Simulation summary

KBeAcF6 [P21/m] by r2SCAN shifted to the HSE06 gap -> n∞ 1.45, high-frequency relative permittivity 2.11, refractive index at a wavelength of 589 nm 1.46, long-wavelength birefringence 0.010, birefringence (λ = 589 nm) 0.011, νd 110
Cs2Ca2BiSb [P4mm] by r2SCAN+rVV10 shifted to the HSE06 gap -> n∞ 2.54, high-frequency relative permittivity 6.44, refractive index at a wavelength of 589 nm 3.15, long-wavelength birefringence 0.003, birefringence (λ = 589 nm) 0.001, direct-transition absorption onset at α = 1 × 10⁴ cm⁻¹ 2.17 eV
Cl4CoNaTl [P21/m] by r2SCAN+U+rVV10 shifted to the HSE06 gap -> n∞ 1.81, high-frequency relative permittivity 3.26, refractive index at a wavelength of 589 nm 1.84, long-wavelength birefringence 0.056, birefringence (λ = 589 nm) 0.063, νd 30
post-perovskite F3NaZn [Cmcm] by r2SCAN shifted to the HSE06 gap -> n∞ 1.45, high-frequency relative permittivity 2.09, refractive index at a wavelength of 589 nm 1.45, long-wavelength birefringence 0.013, birefringence (λ = 589 nm) 0.013, νd 94 [measured: F3NaZn (Pnma): refractive index = 1.44 (powder, at 589 nm, grain immersion in white light)]
BiMnO6Sb [P-31c] by r2SCAN+U shifted to the HSE06 gap -> n∞ 2.35, high-frequency relative permittivity 5.52, refractive index at a wavelength of 589 nm 2.51, long-wavelength birefringence 0.038, birefringence (λ = 589 nm) 0.033, direct-transition absorption onset at α = 1 × 10⁴ cm⁻¹ 2.75 eV
Gd3O8Re [P21/c] by r2SCAN shifted to the HSE06 gap -> n∞ 2.36, high-frequency relative permittivity 5.57, refractive index at a wavelength of 589 nm 2.50, long-wavelength birefringence 0.045, birefringence (λ = 589 nm) 0.057, νd 12
Cl5CuMgNa2 [Cmc21] by r2SCAN shifted to the HSE06 gap -> n∞ 1.69, high-frequency relative permittivity 2.87, refractive index at a wavelength of 589 nm 1.72, long-wavelength birefringence 0.004, birefringence (λ = 589 nm) 0.005, νd 44
AuCsH3Rb [P63/mmc] by r2SCAN shifted to the HSE06 gap -> n∞ 1.87, high-frequency relative permittivity 3.50, refractive index at a wavelength of 589 nm 1.96, long-wavelength birefringence 0.107, birefringence (λ = 589 nm) 0.135, νd 13
C28H32B2N8O2S4U [P-1] by r2SCAN+rVV10 shifted to the HSE06 gap -> n∞ 1.81, high-frequency relative permittivity 3.27, refractive index at a wavelength of 589 nm 1.87, long-wavelength birefringence 0.174, birefringence (λ = 589 nm) 0.208, direct-transition absorption onset at α = 1 × 10⁴ cm⁻¹ 3.14 eV
RbHgCl3 [C2/m] by r2SCAN+rVV10 shifted to the HSE06 gap -> n∞ 1.76, high-frequency relative permittivity 3.11, refractive index at a wavelength of 589 nm 1.81, long-wavelength birefringence 0.133, birefringence (λ = 589 nm) 0.149, νd 25
C12H12CdCl2N2 [C2/c] by r2SCAN+rVV10 shifted to the HSE06 gap -> n∞ 1.83, high-frequency relative permittivity 3.36, refractive index at a wavelength of 589 nm 1.90, long-wavelength birefringence 0.427, birefringence (λ = 589 nm) 0.522, νd 15
α-N3Na by r2SCAN shifted to the HSE06 gap -> n∞ 1.73, high-frequency relative permittivity 2.98, refractive index at a wavelength of 589 nm 1.76, long-wavelength birefringence 0.860, birefringence (λ = 589 nm) 0.933, direct-transition absorption onset at α = 1 × 10⁴ cm⁻¹ 6.02 eV [measured: N3Na (R-3m): refractive index = 1.52 (along c), electronic permittivity = 2.2, size of the birefringence = 0.36 (at 589 nm)]
RaNiCm2O5 [Immm] by r2SCAN+U shifted to the HSE06 gap -> n∞ 2.14, high-frequency relative permittivity 4.56, refractive index at a wavelength of 589 nm 2.19, long-wavelength birefringence 0.038, birefringence (λ = 589 nm) 0.041, νd 30
C4H6N2OS [P212121] by r2SCAN+rVV10 shifted to the HSE06 gap -> n∞ 1.73, high-frequency relative permittivity 3.01, refractive index at a wavelength of 589 nm 1.77, long-wavelength birefringence 0.043, birefringence (λ = 589 nm) 0.045, νd 32
ClH [Cmc21] by r2SCAN+rVV10 shifted to the HSE06 gap -> n∞ 1.59, high-frequency relative permittivity 2.53, refractive index at a wavelength of 589 nm 1.61, long-wavelength birefringence 0.143, birefringence (λ = 589 nm) 0.151, νd 54
BrLa2NO [C2/m] by r2SCAN shifted to the HSE06 gap -> n∞ 2.14, high-frequency relative permittivity 4.58, refractive index at a wavelength of 589 nm 2.22, long-wavelength birefringence 0.150, birefringence (λ = 589 nm) 0.162, νd 20